Computed values

orthorhombic VF4 (vanadium tetrafluoride) (Pmna, orthorhombic)
functional: r2SCAN+U+rVV10
heat of formation: -2.97 eV atom⁻¹
observed: VF4 (P21/c): formation enthalpy -1404 kJ/mol (298 K)

monoclinic TlCuHfS3 (P21/m, monoclinic)
functional: r²SCAN
heat of formation: -1.17 eV atom⁻¹

tetragonal PbSiF6 (lead fluorosilicate) (P42/mcm, tetragonal)
functional: r2SCAN+rVV10
heat of formation: -3.16 eV atom⁻¹

chalcopyrite BeSiN2 (I-42d)
functional: HSE
heat of formation: -1.31 eV atom⁻¹

monoclinic ZnZr4N6 (C2/m, monoclinic)
functional: GGA-PBEsol
heat of formation: -1.44 eV atom⁻¹

tetragonal InTa2O4F3 (P4mm, tetragonal)
functional: r²SCAN
heat of formation: -2.89 eV atom⁻¹

monoclinic Rb2GaTi(AsO4)3 (Cc, monoclinic), NSP calculation
functional: r²SCAN
heat of formation: -1.84 eV atom⁻¹

AgAl2Si2As5 (C2)
functional: r²SCAN
heat of formation: -0.26 eV atom⁻¹

orthorhombic TlNbS3 (Pnma, orthorhombic)
functional: r2SCAN+rVV10
heat of formation: -0.92 eV atom⁻¹

orthorhombic Sc3TiN4 (Cmmm, orthorhombic)
functional: r²SCAN
heat of formation: -2.12 eV atom⁻¹

monoclinic Ta2Nb4C5N (C2/m, monoclinic)
functional: r²SCAN
heat of formation: -0.75 eV atom⁻¹

CaMg2Bi6 (R-3m), no spin
functional: r2SCAN+rVV10
heat of formation: -0.26 eV atom⁻¹

Bi8Ni8O23 (Pmc21)
functional: r2SCAN+U
heat of formation: -1.22 eV atom⁻¹

tetragonal NaBa3Hf2Nb2O12 (P-4m2, tetragonal)
functional: r²SCAN
heat of formation: -3.27 eV atom⁻¹

rhombohedral ordered Sr1.5Ca1.5PbO4 (R3m, rhombohedral)
functional: r²SCAN
heat of formation: -2.57 eV atom⁻¹

rutile-type calcium bromide
functional: HSE
heat of formation: -2.22 eV atom⁻¹
observed: CaBr2 (CaCl2 type, Pnnm): formation enthalpy -683 kJ/mol

hexagonal TlBiTe2 (thallium bismuth telluride) (P63/mmc, hexagonal)
functional: r2SCAN+rVV10
heat of formation: -0.34 eV atom⁻¹

tetragonal Pt2Al (I4/mmm, tetragonal)
functional: r²SCAN
heat of formation: -0.87 eV atom⁻¹
observed: Pt2Al (Pmma): formation enthalpy -0.9121 eV/atom (quoted from the de Boer 1988 and Pretorius 1991 compilations)

rhombohedral Fe3Co2 (R-3m, rhombohedral)
functional: r²SCAN
heat of formation: -0.16 eV atom⁻¹

Tl2SrTiS4 (P21212)
functional: r2SCAN+rVV10
heat of formation: -1.34 eV atom⁻¹

orthorhombic NaMnB4 (Pbam, orthorhombic)
functional: r²SCAN
heat of formation: -0.07 eV atom⁻¹

monoclinic KBa11Ru3OsH24O3F (Pm, monoclinic)
functional: r²SCAN
heat of formation: -1.01 eV atom⁻¹

monoclinic LuAgV2Te4 (P21/m, monoclinic)
functional: r²SCAN
heat of formation: -0.79 eV atom⁻¹

tetragonal AcCdPO (P4/nmm, tetragonal)
functional: r²SCAN
heat of formation: -1.99 eV atom⁻¹

tetragonal BiMgSiS4 (P4/nnc, tetragonal)
functional: r²SCAN
heat of formation: -0.86 eV atom⁻¹

trigonal Ni(BrO3)2 (nickel bromate) (P3, trigonal)
functional: r2SCAN+U
heat of formation: -0.19 eV atom⁻¹

Na2Mg2Al(PO4)3 (C2)
functional: r²SCAN
heat of formation: -2.70 eV atom⁻¹

rhombohedral KZrS2 (R-3m, rhombohedral)
functional: r²SCAN
heat of formation: -1.76 eV atom⁻¹

orthorhombic MgCrVF6 (Pmn21, orthorhombic)
functional: r²SCAN
heat of formation: -3.17 eV atom⁻¹

calcite-type AlBO3 (R-3c)
functional: r2SCAN+rVV10
heat of formation: -3.02 eV atom⁻¹

rhombohedral RbZn2InO4 (R-3m, rhombohedral)
functional: HSE
heat of formation: -1.50 eV atom⁻¹

cubic Zn6Sn5Sb12 (I-43m, cubic)
functional: r²SCAN
heat of formation: 0.01 eV atom⁻¹